Simulation summary

With revPBE+D3, we obtain for scheelite-type BaMoO₄ a low-frequency dielectric constant of 10.3. In experiments on BaMoO4 (I41/a), the static permittivity is 9.3 (ceramic, microwave frequency). Calculations on zinc-blende AlSb with RPBE yield a low-frequency dielectric constant of 13.3. Experiment gives AlSb (F-43m) a static permittivity of 12.04. Calculations on orthorhombic BaSO₄ (Pnma) with PBE+D3 yield a low-frequency dielectric constant of 13.0. When it is measured, the static permittivity is 7.63 (principal axis III). With r2SCAN+rVV10, with HSE06's ε∞, we obtain for orthorhombic TmFeO₃ a low-frequency dielectric constant of 27.0. Calculations on greenockite (CdS) with r2SCAN+rVV10 yield a low-frequency dielectric constant of 8.7. Measurements on it find a static permittivity of 9.12. With PBE, we obtain for monoclinic Bi₄O₃(BO₃)₂ (P2₁/c) a low-frequency dielectric constant of 53.5. With r2SCAN+D4, with HSE06's ε∞, we obtain for double perovskite Ba₂GdNbO₆ (I4/m) a low-frequency dielectric constant of 44.3. Experiment gives it a static permittivity of 40 (Hakki-Coleman resonator). Calculations on YAlO₃ perovskite with HSE06 yield a low-frequency dielectric constant of 16.6. Measurements on it find a static permittivity of 16 (298 K). With HSE06+D3, we obtain for thortveitite-type Mn2P2O7 (C2/m) (remark: D3 may have made this false) a low-frequency dielectric constant of 8.8. Experiment gives it a static permittivity of 7.34 (ceramic, microwave frequency). With r2SCAN+rVV10, we obtain for rock-salt RbBr (Fm3̄m) a low-frequency dielectric constant of 4.5. Measurements on it find a static permittivity of 4.64 (NaCl structure, 298 K, at 1.6 kHz). With r2SCAN, we obtain for hexagonal Be₃Al₂Si₆O₁₈ (P6/mcc) a low-frequency dielectric constant of 5.3. In experiments on it, the static permittivity is 6.75 (beryl). With r2SCAN+D3, with PBEsol+U's ε∞, we obtain for RbCoF3 (Pm-3m) a low-frequency dielectric constant of 6.4. Experiment gives it a static permittivity of 6.14 (capacitance at 100 kHz).